[HSE12] CoPd₇ in Fm3̄m: calculated energy band gap = 0.00 eV
[PBEsol+SOC] BaIrRhO₆ in P312: calculated energy band gap = 0.00 eV
[AM05] NiCuAl₂ in P4/mmm, on the lattice of NiPtAl2: calculated energy band gap = 0.00 eV
[DD-r2SCANH] C₃BrN in P2₁/m, at 1 GPa: calculated energy band gap = 5.95 eV
[r2SCAN+SOC] InGeTe₂ in R3̄m: calculated energy band gap = 0.00 eV
[HSE06] Ba₃Ca₃Bi₂SbH₃ in R32: calculated energy band gap = 1.23 eV
[RS-DDH] CdGa₄P₄S in R3m: calculated energy band gap = 2.25 eV
[PBEsol] ScRuNiGa in F4̄3m: calculated energy band gap = 0.00 eV
[SCAN] InAlO₃ in R3c: calculated energy band gap = 3.06 eV
[M08-HX] BaO in P63/mmc, at 4 GPa: calculated energy band gap = 4.95 eV; vs lab value: BaO (rocksalt, Fm-3m) at ambient pressure: band gap = 4.0 eV
[SCAN] MgCuZn₂ in I4/mmm: calculated energy band gap = 0.00 eV
[SCAN] ordered BaGa₀.₅Al₀.₅ in R3m: calculated energy band gap = 0.00 eV
[optB88-vdW] Pt₄SiP in R3̄m: calculated energy band gap = 0.00 eV
[MN12-L] Ti₄IrPt₃Ge₄ in P4̄3m: calculated energy band gap = 0.00 eV
[optB88-vdW] Y2Rh3Ge in R-3m: calculated energy band gap = 0.00 eV
[WC] NiAs-type IrSb, +3.6% uniaxial strain along [1-100], other dimensions held: calculated energy band gap = 0.00 eV
[HSE06] scheelite-type CaMoO₄ in I4₁/a, +2% biaxial strain in the (110) plane: calculated energy band gap = 4.82 eV; vs lab value: unstrained CaMoO4 (tetragonal scheelite, I41/a): band gap = 3.79 eV (powder, UV-vis diffuse reflectance)
[r2SCAN] YAgSe₂ in C2/m: calculated energy band gap = 2.14 eV
[rMS-RPBEl] B-type Sc₂O₃, +1.5% uniaxial strain along [001], other dimensions held: calculated energy band gap = 3.89 eV; vs lab value: unstrained Sc2O3 (Ia-3): band gap = 6.3 eV
[r2SCAN+D3(BJ)] Hf₂TiO₆ in P3̄m1: calculated energy band gap = 2.60 eV
[rVV10] SiP in C2/m, +1.5% uniaxial strain along [010]: calculated energy band gap = 0.83 eV; vs lab value: unstrained SiP (Cmc21): band gap = 1.71 eV
[HSE06] Ti₂W₃C₅ in Amm2: calculated energy band gap = 0.00 eV
[WC] CsLaSe2 in P-3m1, on the lattice of CsYSe2: calculated energy band gap = 1.89 eV
[HSE06] rock-salt BaTe in Fm-3m, +0.75% biaxial strain in the (001) plane: calculated energy band gap = 2.37 eV